We ran r²SCAN on a molybdenum dopant on a palladium site (MoPd) in Co2PdSi6 [P-3m1, no. 164] (1 in 4) and found that its average DOS within approximately ±0.4 eV of the Fermi level is 0.258 states/eV per atom.
When CsCl-type RbBr [Pm-3m] is calculated with GGA-PBEsol, the atomic volume is 34.1 A^3/atom. Measurements on RbBr (Fm-3m) find a volume of 40.65 Å³/atom (diffraction).